Computed values

Formula	Symmetry	Case	experimental value	Functional	Atomic volume [A^3/atom]
ordered Hg₀.₅Zn₀.₅S	#160	-	-	DFT-LDA	21.4
rock-salt SrTe	-	-	-	DFT (PBEsol)	35.9
cristobalite-type BPO₄	-	(100)-plane biaxial strain: +2%	unstrained BPO4 (I-4): volume = 10.38 Å³/atom (diffraction)	PBEsol+D3	10.3
wurtzite BP	P63mc	-	BP (F-43m): volume = 11.77 Å³/atom (diffraction)	SCAN	11.6
Na₂O	#225	-	volume = 14.25 Å³/atom (diffraction)	PET-OMAD-S (machine-learned potential)	14.2
ordered Sn₀.₇₅Si₀.₂₅O₂	#71	-	-	DFT (PBEsol)	11.1
MAX-phase Nb₂CGa	-	-	-	BLYP	15.2
NaN₃	#166	(0001)-plane biaxial strain: +1.6%	-	DFT (PBEsol)	14.9
iron pyrite (FeS₂)	-	under 20 GPa pressure	FeS2 (Pa-3) at ambient pressure: volume = 13.24 Å³/atom (diffraction)	DFT (PBE)	12.0
AlZrC₂	#166	-	-	r2SCAN meta-GGA	11.5
GaAl₂NP₂	#156	(0001)-plane biaxial strain: -1.5%	-	PET-MAD-S 1.6 (machine-learned potential)	16.5
Hf₂Ni	#140	-	volume = 17.95 Å³/atom (diffraction)	MACE-MPA-0 (machine-learned potential)	18.0